Computed values

Q: What does vdW-DF-cx give for SnAuCu (space group No. 139)?
A: The density of states within about 0.4 eV of the Fermi level is 0.302 states/eV per atom.

Task: estimate the mTASK result for BiInRb₂I₆ (space group No. 146).
Answer: hole mass (harmonic mean over directions) 0.133 m_e

Q: What does PBEsol give for the neutral v_V defect (14-fold site) in Al₂V₆C (space group No. 71) (simulation box of 36 atoms)?
A: The density of states within about 0.4 eV of the Fermi level is 0.830 states/eV per atom.

Task: estimate the r2SCAN+D3(BJ) result for the Mg_Ti defect in n = 2 Ruddlesden–Popper Ti₂Sr₃O₇ (1-in-8 replacement).
Answer: net spin moment of the cell 2 μB and largest spin moment on one atom 0.363 μB

Q: What does WC give for the Ge_Pb defect (site 1 of 2) in SnPb₃Se₄ (space group No. 31) (1-in-12 replacement) (remark: doubtful: it includes the strain energy of another functional's geometry)?
A: The substitution energy is 0.88 eV.

Q: What does HSE12s+SOC give for Hf4Bi3Sb5 (space group Fmm2)?
A: The energy of mixing from HfSb2 and HfBi2 in the P4/nmm structure is 1.883 meV/atom.

Q: What does PBEsol give for the (100) surface of CoFe₃Mn (space group No. 44) (d_slab = 6.0 Å) (remark: doubtful)?
A: The mean distance to the nearest neighbour is 2.391 Å, the distance between the film's outermost nuclei is 5.023 Å and the shortest distance between two atoms is 2.352 Å.

Task: estimate the WC result for HfTiNi8 (space group P4/m) (remark: doubtful: it includes the strain energy of another functional's geometry).
Answer: energy of mixing from TiNi4 and HfNi4 in the I4/m structure 4.631 meV/atom

Q: What does N12-SX give for the (100) surface of LaIrPtSi2 (space group P4/nmm) (8.4 Å film) (remark: doubtful: it includes the strain energy of another functional's geometry)?
A: The surface energy is 1.94 J/m².

Q: What does HSEsol give for Al₂CuO₄ (space group No. 70) (remark: doubtful: it relaxed to a cell whose proportions differ from the given one's by over 8%)?
A: The largest spin moment on one atom is 0.793 μB.

Task: estimate the LDA result for the (110) surface of CdCN₂ (space group No. 122) (d_slab = 13.8 Å).
Answer: ionization potential 6.27 eV

Task: estimate the r2SCAN result for Co₂Ge (space group No. 62).
Answer: lattice constant a 4.986 Å, lattice constant b 3.822 Å, lattice constant c 7.144 Å, density 9.294 g/cm³, mean distance to the nearest neighbour 2.359 Å and mean distance from Co to its 13 nearest neighbours 2.573 Å
Experimentally, Co2Ge (Pnma) has a = 5.02, b = 3.82, c = 7.26 Å (orthorhombic Co2Si-type, XRD, on the paper's own axes). Experimentally, Co2Ge (hexagonal, P63/mmc) has a density of 8.91 g/cm³ (theoretical).

Task: estimate the r2SCAN+D3(BJ) result for Sc₂SbAsS₆ (space group No. 6).
Answer: density 3.572 g/cm³, mean distance to the nearest neighbour 2.475 Å, lattice constant a 6.659 Å, lattice constant b 3.674 Å, lattice constant c 9.101 Å and β of the conventional cell 90.50 °

Q: What does PET-OMAD-S (machine-learned potential) give for the neutral V_Hf defect (site 2 of 3) in NbHf₃CN₂ (space group No. 44) (35-atom supercell, elemental reference states)?
A: The formation energy is 3.50 eV.

Q: What does HSE06 give for a neutral Ag vacancy in Cs2ScAgF6 (space group Fm-3m) (40-atom cell)?
A: The calculated widest gap near the Fermi level is 5.602 eV, the calculated gap between filled and empty levels is 0.000 eV, the net spin moment of the cell is 1 μB and the largest spin moment on one atom is 0.248 μB.

Task: estimate the r2SCAN result for the Co_Pd defect (next to 7 In, 6 Pd and 1 Zn) in In₅ZnPd₆ (space group No. 12) (1-in-12 replacement) (remark: doubtful).
Answer: net spin moment of the cell 1.87 μB

Task: estimate the PBEsol result for the Cl_F defect (next to 1 Na and 2 Y) in Y₂LiNaF₈ (space group No. 63) (1-in-16 replacement).
Answer: substitution energy 2.88 eV

Q: What does vdW-DF2 give for a (101) film of V8Pt (about 11 Å thick ({310} on the underlying cubic axes), with Ta for the outermost V)?
A: The density of states within about 0.2 eV of the Fermi level is 1.010 states/eV per atom.

Task: estimate the optB88-vdW result for the neutral Zn_Mo defect in MoZnN₂ (space group No. 186) (32-atom supercell, elemental reference states) (remark: doubtful: it includes the strain energy of another functional's geometry).
Answer: formation energy 5.56 eV

Q: What does PBEsol give for the neutral V_Ni defect (site 2 of 2) in NiLiF₃ (space group No. 148) (simulation box of 40 atoms) (remark: doubtful)?
A: The net spin moment of the cell is 0.128 μB and the largest spin moment on one atom is 1.626 μB.

Q: What does HSE06 give for the (100) surface of Ir₂USi₂ (space group No. 129) (d_slab = 6.1 Å) (remark: not the ground state)?
A: The net magnetic moment is 0.50 μB per atom.

Task: estimate the rMS-RPBEl result for Ca substituting for In in L12 Pt3In (space group Pm-3m) (1 in 8).
Answer: density of states within about 0.4 eV of the Fermi level 0.693 states/eV per atom

Q: What does HISS give for the (100) surface of RhMnBaP₂ (space group No. 119) (d_slab = 3.9 Å) (remark: doubtful)?
A: The work function is 4.13 eV.

Q: What does HISS give for Au substituting for Co in D019 WCo3 (space group P63/mmc) (1 in 18)?
A: The density of states within about 0.4 eV of the Fermi level is 0.432 states/eV per atom, the spin polarisation near the Fermi level is 28.04 %, the net spin moment of the cell is 24.56 μB and the largest spin moment on one atom is 1.855 μB.